Simulation summary

With DFT-PBE, we obtain for a (11-20)-oriented surface of w-BN in P63mc (film thickness 7.7 Å) an ionization potential of 6.62 eV.
With DFT (r2SCAN), we obtain for a (001)-oriented surface of rock-salt PbSe (film thickness 6.2 Å) an ionization potential of 4.58 eV.
Calculations on a (010)-oriented surface of ordered Sb2Se1.5Te1.5 in C2/m (film thickness 6.2 Å) with DFT-PBE yield an ionization potential of 4.78 eV.
With DFT (r2SCAN), we obtain for the (11-20) surface of Tl2VCS in P-6m2 (3.5 Å film) an ionization potential of 3.71 eV.
With TPSS, we obtain for a sheet of In2SeS in P3m1 (1 layer) (remark: doubtful) an ionization potential of 6.34 eV.
With DFT (LDA), we obtain for a (010)-oriented surface of ordered Mg0.25Zn0.75O in Amm2 (film thickness 7.9 Å) an ionization potential of 6.10 eV.
With DFT-PBE, we obtain for a sheet of α-GeSe in Pnma (1 layer) an ionization potential of 4.46 eV. In the lab, GeSe (orthorhombic (GeS-type, Pnma)) shows an ionisation energy of 5.47 eV (photoemission).
Calculations on the (11-20) surface of MgZnSe2 in R3m (8.2 Å film) with DFT-PBEsol yield an ionization potential of 5.98 eV.
With PBE0@PBE, we obtain for a (0001)-oriented surface of GaInO3 in R-3 (film thickness 18.8 Å) an ionization potential of 7.87 eV.
With PBE0@PBE, we obtain for a (110)-oriented surface of beta-Y2Si2O7 (film thickness 16.1 Å) an ionization potential of 8.06 eV.
Calculations on a sheet of Bi2InSb3Te9 in Cm (1 layer) with PBE+D3(BJ) (remark: doubtful) yield an ionization potential of 5.11 eV.
Calculations on a (11-20)-oriented surface of wurtzite GaP (film thickness 3.9 Å) with DFT-PBEsol yield an ionization potential of 5.83 eV. As measured, GaP (F-43m) has an ionisation energy of 6.05 eV.
With PBE+D4, we obtain for a nanosheet of BiAlS3 in P3m1 (2-layer slab) (remark: doubtful) an ionization potential of 4.00 eV.
With DFT (r2SCAN), we obtain for a (110) surface slab of AlP (thickness t ≈ 10 Å) an ionization potential of 6.01 eV.
With DFT-PBEsol, we obtain for a (010)-oriented surface of ordered PbSe0.4Te0.6 in C2/m (film thickness 9.5 Å) an ionization potential of 4.53 eV.
Calculations on a (010)-oriented surface of MgGeP2 in Pna21 (film thickness 16.3 Å) with hybrid DFT (HSE06) yield an ionization potential of 5.89 eV.